First-principles data

revTPSS gives Cs2InAlH6 (Fm-3m) an energy of formation of -0.1 eV per atom. vdW-DF predicts that Ge2As2Te5 (P3m1) (P3m1 order with 14% unlike pairs) (remark: doubtful: it includes the strain energy of another functional's geometry) has an energy of formation of 0.1 eV per atom. DFT-PBEsol gives the yttrium scandium gallium nitride YSc2GaN4 (C2/m) a hole mass (harmonic mean over directions) of 0.261 m_e. DFT-PBEsol predicts that intermetallic MnCoSn2 (Fm-3m) (-2.4% biaxial strain parallel to (111), zero out-of-plane strain) (remark: not the ground state) has a density of states within about 0.2 eV of the Fermi level of 0.772 states/eV per atom, a mean Fermi velocity of 2.196 10⁵ m/s, a spin polarisation near the Fermi level of 42.26 %, a largest spin moment on one atom of 0.262 μB and a mean in-plane stress, positive in tension of -0.360 GPa. PET-OMat-S (machine-learned potential) predicts that intermetallic Ag3CuCo2Sn2 (Amm2) has a bulk modulus of 89 GPa. DFT (LDA) predicts that the bismuth aluminum oxide Bi3AlO6 (R3) has a mean electron mass of 1.33 electron masses. PET-OMAD-S+D3(BJ) (machine-learned potential) predicts that gamma-indium monoselenide has a volume of 27 Å³ per atom. DFT-PBE predicts that half-Heusler TaFeSb (F-43m) (remark: doubtful) has an energy of formation of -0.3 eV per atom. GW (G₀W₀@PBE) predicts that cubic STO (Pm-3m) (uniaxially strained by +3% along [111], zero transverse strain) has a calculated band gap of 3.0 eV. As measured, SrTiO3 (Pm-3m) has a band gap of 3.26 eV (an indirect gap, at a low temperature, by optical absorption, on a single crystal). PET-OMat-S (machine-learned potential) gives the niobium vanadium silicide NbV3Si4 (Pmmm) (remark: without LO-TO splitting) a top optical phonon of 442 cm⁻¹. DFT-PBEsol gives Co2NiCu2 (Imm2) (+1% biaxial strain in the (010) plane) a lattice constant a of 2.475 Å, a lattice constant b of 3.542 Å, a lattice constant c of 12.36 Å, a density of 9.307 g/cm³, a mean distance to the nearest neighbour of 2.452 Å and a shortest distance from Cu to its first shell of neighbours of 2.449 Å. DFT-r2SCAN gives LiPt (P213) a density of states within about 0.2 eV of the Fermi level of 0.557 states/eV per atom. DFT-PBE gives intermetallic Ni4AgCuBi2 (Pm) (keeping the Ni4AgCuSn2 lattice) a density of states within about 0.2 eV of the Fermi level of 0.726 states/eV per atom. DFT-PBE gives SrBaSb4O12 (P2/m) ((001) in-plane biaxial strain of -2.25%) a volume of 15 Å³ per atom. DFT-PBE predicts that PtNiAl2 (Pmn21) (-3% biaxial strain in the (100) plane, other dimensions held) has a calculated band gap of 0.0 eV. DFT-PBE predicts that the manganese nickel arsenide MnNiAs (Pnma) has a volume of 13 Å³ per atom. DFT-r2SCAN gives Sr2H3NO6 (P-62m) a mean electron mass of 2.48 electron masses. rev-vdW-DF2 gives the molybdenum rhenium telluride MoReTe4 (C2/m) (uniaxial strain ε = -2.4% along [010]) a lattice constant a of 29.51 Å, a lattice constant b of 3.335 Å, a lattice constant c of 6.308 Å, a density of 8.627 g/cm³, a mean distance to the nearest neighbour of 2.704 Å and a shortest distance from Re to its first shell of neighbours of 2.659 Å. DFT-r2SCAN predicts that the barium lead oxide BaPbO2 (P4/mmm) has a lowest optical phonon at the zone centre (negative if imaginary) of -268.0 cm⁻¹. HSE03 predicts that a 2D sheet of BiAsSe2Te (+1% in-plane biaxial strain) has a calculated band gap of 1.1 eV. GFN1-xTB (tight binding) gives Ge3Si2 (R3m) ((0001) in-plane biaxial strain of -1.6%) (remark: doubtful: the gap is so narrow that the bands may be crossed or inverted) a calculated smallest direct gap of 0.565 eV. DFT-r2SCAN predicts that Mo5B2Si (I4/mcm) (at 7.5 gigapascals) has a density of states within about 0.4 eV of the Fermi level of 0.571 states/eV per atom. DFT-PBEsol predicts that YAl2 (Fd-3m) (+1% biaxial strain in the (001) plane, other dimensions held) has a calculated band gap of 0.0 eV. In the lab, unstrained YAl2 (Fd-3m) shows a band gap of 0 eV (a metal, no gap). vdW-DF-C09 predicts that AlCuGeSe4 (I-4) (+2% biaxial strain parallel to (100), zero out-of-plane strain) has a mean electron mass of 0.15 electron masses. DFT-PBE gives AlIn3P2As2 (R3m) (uniaxial strain ε = +0.75% along [1-100]) (remark: doubtful: the gap is so narrow that the bands may be inverted) a mean electron mass of 0.03 electron masses. PET-MAD-S 1.6 (machine-learned potential) predicts that divanadium hydride (C222) ((100) in-plane biaxial strain of -2.4%) has a volume of 9 Å³ per atom. HSE06@PBE gives the tantalum sulfide Ta2S5 (Pmmn) a calculated smallest direct gap of 2.066 eV. PBE+D3(BJ) predicts that TiSnZrSe6 (Cm) (on the lattice of TiSnPtSe6) has a mean distance to the nearest neighbour of 2.592 Å and a mean distance from the Zr site to its 6 nearest neighbours of 2.657 Å. DFT-PBEsol gives GeSi3O8 (C2) (-1.5% uniaxial strain along [010], other dimensions held) a mean electron mass of 0.59 electron masses. MACE-MPA-0 (machine-learned potential) gives the magnesium zinc oxide Mg4Zn3O7 (R-3m) (R-3m-type order, 29% pairs of dissimilar atoms) a volume of 10 Å³ per atom. DFT-PBEsol gives GeSiO4 (P321) ((0001) in-plane biaxial strain of +2%) an energy relative to the unstrained cell of 2.343 meV/atom and a mean in-plane stress, positive in tension of 1.192 GPa. DFT-PBE predicts that hafnium titanate (C2/m) ((010) in-plane biaxial strain of +3%) has an energy relative to the unstrained cell of 21.74 meV/atom and a mean in-plane stress, positive in tension of 8.217 GPa.